Calculated properties

Within PET-OMAD-S (machine-learned potential), TaNbPSbS₂ (#6) (2 + 2 superlattice) is found to have a Voigt–Reuss–Hill shear modulus of 51.36 GPa, a polycrystalline Young's modulus (Hill) of 129.4 GPa, a Poisson's ratio (Hill) of 0.260, a longitudinal wave speed cL in a polycrystal of 4.661 km s⁻¹, a transverse acoustic velocity vT in polycrystalline form of 2.656 km s⁻¹ and a θD from elastic constants of 331.4 K.
Within PW91, TaWSiGe (#25) (1 + 1 superlattice) is found to have a N(E) within ~0.4 eV of EF of 0.489 states/eV per atom.
Pt2S2SeTe (Pm) was studied in PBEsol, where its mean Pt–neighbor distance (6 nearest neighbors) equals 2.505 Å.
Within PBE+D3(BJ), a nanosheet of CdInAlS₄ (two layers, turned 180°, S over S) (remark: doubtful) is found to have a CBM depth below vacuum of 4.2 eV.
A nanosheet of SnSiCS (two layers, parallel, Sn over Sn) was studied in PBE+D3(BJ), where its a-axis lattice constant equals 3.488 Å, its average nearest-neighbour interatomic distance equals 2.011 Å, its thickness between the outermost atoms equals 11.15 Å and its vertical separation of the two layer centers equals 7.260 Å.
TaWSi2C4 (P2221) (2 + 2 superlattice) was studied in LDA, where its N(E) within ~0.4 eV of EF equals 0.539 states/eV per atom.
AlBNAs (P3m1) was studied in PBE, where its hole effective mass mh* harmonically averaged over directions equals 0.318 m_e, its Voigt–Reuss–Hill shear modulus equals 102.2 GPa, its polycrystalline Young's modulus (Hill) equals 248.1 GPa, its elastic stiffness c11 equals 323.9 GPa, its elastic stiffness c12 equals 69.51 GPa and its elastic stiffness c13 equals 46.24 GPa.
Within LAK, CuAu-ordered GaInSb2 (P-4m2) is found to have a volume per atom of 34 Å^3/atom.
Within PBEsol, FeB (Pnma) is found to have a volume per atom of 8 Å^3/atom. In the lab, it shows a volume of 8.23 Å³/atom (300 K, diffraction).
A nanosheet of vanadium(IV) telluride was studied in LDA, where its work function Φ equals 5.3 eV.
Within PET-MAD-S 1.6 (machine-learned potential), InGaB₂P₂Sb₂ (#156) (2 + 2 superlattice) is found to have a ΔHf of 0.0 eV/atom.
Within PBEsol, double perovskite barium manganese tungstate is found to have an a-axis lattice constant of 8.176 Å, a density of 7.407 g/cm3, an average nearest-neighbour interatomic distance of 2.149 Å and a mean Ba–neighbor distance (12 nearest neighbors) of 2.893 Å. When it is measured, a = 8.203 Å (X-ray powder diffraction).
Within PBEsol+D3(BJ), a nanosheet of ordered InSe₀.₅S₀.₅ (two layers, parallel, S over Se) is found to have an interlayer binding energy of the bilayer of 0.307 J/m².
VSnSe₂S₂ (#156) (2 + 2 superlattice) was studied in LDA, where its magnetic moment per atom equals 0.2 μ_B/atom.
Pt₂CuAl (#123) was studied in r²SCAN, where its N(E) within ~0.4 eV of EF equals 0.194 states/eV per atom.
CsSnClIBr (#123) (2 + 2 superlattice) was studied in r²SCAN, where its density equals 3.990 g/cm3, its average nearest-neighbour interatomic distance equals 3.128 Å, its a-axis lattice constant equals 6.095 Å, its lattice parameter c equals 22.13 Å, its mean I–neighbor distance (2 nearest neighbors) equals 3.048 Å and its mean Br–neighbor distance (2 nearest neighbors) equals 3.047 Å.
ordered Ga₀.₅Al₀.₅Sb (#156) was studied in PET-OMat-S (machine-learned potential), where its volume per atom equals 30 Å^3/atom.
cubic caesium lead chloride was studied in PBEsol, where its ΔHf equals -1.5 eV/atom.
Within PBEsol, FeNiB2 (P21/m) (2 + 2 superlattice) is found to have a mean Fe–neighbor distance (7 nearest neighbors) of 2.096 Å and a mean Ni–neighbor distance (7 nearest neighbors) of 2.125 Å.
Within SevenNet-l3i5 (machine-learned potential), Mg₂PI (#160) is found to have an elastic stiffness c44 of 7.17 GPa and a maximum zone-centre phonon frequency ω_max of the modelled cell of 419.4 cm⁻¹.
A nanosheet of zirconium disulphide (two layers, turned 180°, S over S) was studied in SevenNet-0+D3(BJ) (machine-learned potential), where its interlayer binding energy of the bilayer equals 0.257 J/m².
Within PBE, ordered Ga₀.₅Al₀.₅P (#115) is found to have an a-axis lattice constant of 3.896 Å, a lattice parameter c of 5.499 Å, a density of 3.156 g/cm3, an average nearest-neighbour interatomic distance of 2.382 Å and a mean Ga–neighbor distance (4 nearest neighbors) of 2.388 Å.
A nanosheet of tungsten(IV) selenide (two layers, turned 180°, Se over Se) was studied in PBE, where its CBM depth below vacuum equals 3.5 eV.
Ga₂NAs (#156) was studied in PBEsol, where its a-axis lattice constant equals 3.571 Å, its lattice parameter c equals 6.024 Å, its density equals 5.700 g/cm3, its average nearest-neighbour interatomic distance equals 2.090 Å and its average nearest-neighbor distance for gallium atoms equals 2.035 Å.